Calculated properties

Compound, Space group, System, Method, Computed E_gap [eV], expt.
titanite-type CaGe2O5, C2/c, +1.8% shear strain between [100] and [010], HSE06, 4.6, -
Pu4As3P, Pm-3m, -, MGGAC, 0.0, -
CGaNbZr, "P-6m2, hexagonal", "P-6m2 ordering, 33% unlike pairs", PBEsol, 0.0, -
Mg2Y3Ga, P-3m1, -, HSE06, 0.0, -
Pt2S2Se4V, "P-3m1, trigonal", FM, rev-vdW-DF2, 0.0, -
BiGeSbSe4, "Cm, monoclinic", -, sX-LDA, 0.3, -
CdMg2Se2Te, "Cmc21, orthorhombic", -, PBE0, 3.4, -
BaF2 (barium difluoride), "P63/mmc, hexagonal", pressurized to 8 GPa, WC, 5.7, BaF2 (Fm-3m) at ambient pressure: band gap 10.5 eV